With PBEsol, we obtain for CuAg3 (space group R-3m) an atomic volume of 15 Å^3/atom.

Calculations on Sc2GeBr2 (space group C2/m) with r2SCAN+D3(BJ) yield an atomic volume of 25 Å^3/atom.

Calculations on NiAgCu2Al6 (space group P3m1) with r²SCAN yield an atomic volume of 15 Å^3/atom.

Calculations on Sn3GeSi9C (space group Cm) with HSE06 yield an atomic volume of 21 Å^3/atom.

With r2SCAN+D3(BJ), we obtain for Au3Te6BrCl2 (space group P1) an atomic volume of 29 Å^3/atom.

With PET-OMat-S (machine-learned potential), we obtain for Al4NiCo3Mn8 (space group P-43m) an atomic volume of 12 Å^3/atom.

Calculations on GaAuS2 (space group Cc) with r²SCAN yield an atomic volume of 22 Å^3/atom.

Calculations on Cu7Ag2 (space group R-3) with EAM (force field) yield an atomic volume of 13 Å^3/atom.

With HSE06, we obtain for LuSeO3F (space group P2_1/m) an atomic volume of 16 Å^3/atom.

With rVV10, we obtain for TaPt2S2Se4 (space group Cm) an atomic volume of 21 Å^3/atom.

With PET-MAD-S 1.6 (machine-learned potential), we obtain for Be3ZnTe2S2 (space group Cmm2) an atomic volume of 20 Å^3/atom.

Calculations on Cu6Au5Pt (space group Immm) with EAM (force field) yield an atomic volume of 14 Å^3/atom.

Calculations on TiCuSb (space group I4/mmm) with PBEsol yield an atomic volume of 17 Å^3/atom.

Calculations on AuCu2La (space group Cmcm) with PBEsol yield an atomic volume of 19 Å^3/atom.

Calculations on PtPd2F9 (space group P321) with PET-MAD-S 1.6 (machine-learned potential) yield an atomic volume of 16 Å^3/atom.

With PBEsol, we obtain for Ba2CdP2 (space group Cmc21) an atomic volume of 30 Å^3/atom.

Calculations on BiNbTi5Zr (space group Amm2) with PBEsol yield an atomic volume of 18 Å^3/atom.

Calculations on In3MgLaSr3 (space group R3m) with PET-MAD-S 1.6 (machine-learned potential) yield an atomic volume of 33 Å^3/atom.

Experiment gives Au (Fm-3m) a volume of 16.96 Å³/atom (diffraction). With SevenNet-0 (machine-learned potential), we obtain for body-centered cubic Au an atomic volume of 18 Å^3/atom.

With PBE0-1/3, we obtain for SnMgKCsS4 (space group I222) an atomic volume of 28 Å^3/atom.

Calculations on B4P3N (space group Imm2) with rev-vdW-DF2 yield an atomic volume of 14 Å^3/atom.

Calculations on InAl3Zn4Rh4Ir4 (space group P-42m) with HSE06 yield an atomic volume of 14 Å^3/atom.

With PET-OMat-S (machine-learned potential), we obtain for Au4InSb3 (space group Cm) an atomic volume of 23 Å^3/atom.

Calculations on Sb4S2SeTe3 (space group Cm) with rVV10 yield an atomic volume of 30 Å^3/atom.

Calculations on PdTl6 (space group P4/mmm) with PBEsol yield an atomic volume of 27 Å^3/atom.

With SevenNet-l3i5 (machine-learned potential), we obtain for AlZnNi4Zr2 (space group P-3m1) an atomic volume of 15 Å^3/atom.

With PET-OMat-S (machine-learned potential), we obtain for Ga2S2Se (space group I4_1md) an atomic volume of 26 Å^3/atom.

Calculations on LiAg2PO4 (space group I-4) with PBEsol yield an atomic volume of 12 Å^3/atom.

Calculations on Ir3VCa2 (space group P6_3/mmc) with PET-OMAD-S (machine-learned potential) yield an atomic volume of 17 Å^3/atom.

Calculations on CuPtCo2O4 (space group P2/m) with PET-OMAD-S (machine-learned potential) yield an atomic volume of 10 Å^3/atom.

With vdW-DF2, we obtain for MgZn3C4N8 (space group R-3m) an atomic volume of 12 Å^3/atom.

With PBEsol, we obtain for Sn3CaSe4 (space group Pm-3m) an atomic volume of 26 Å^3/atom.